Calculated properties

When monoclinic CrCl<sub>3</sub> is calculated with HSEsol, the lattice constant a is 5.944 Å, the lattice constant b is 10.294 Å, the lattice constant c is 6.514 Å and the cell angle β is 106.91 degrees. When CrCl3 (C2/m) is measured, a = 5.958, b = 10.333, c = 6.11 Å (powder X-ray diffraction with Si standard, on the paper's own axes).

When rock salt YN (Fm-3m, #225) is calculated with BEEF-vdW, the lattice constant a is 4.913 Å. As measured, it has a = 4.894 Å (powder).

We ran r2SCAN0 on Tl2SeO4 (Pnma) (remark: it relaxed far from the starting structure) and found that its lattice constant a is 8.135 Å, its lattice constant b is 5.841 Å and its lattice constant c is 11.278 Å. Measurements on it find a = 7.927, b = 6.086, c = 10.934 Å (291 K, diffraction, on the paper's own axes).

When orthorhombic GeS<sub>2</sub> is calculated with PBE (remark: it relaxed far from the starting structure), the lattice constant a is 11.049 Å, the lattice constant b is 23.042 Å and the lattice constant c is 8.403 Å. Measurements on GeS2 (Fdd2) find a = 11.66, b = 22.34, c = 6.86 Å (diffraction, on the paper's own axes).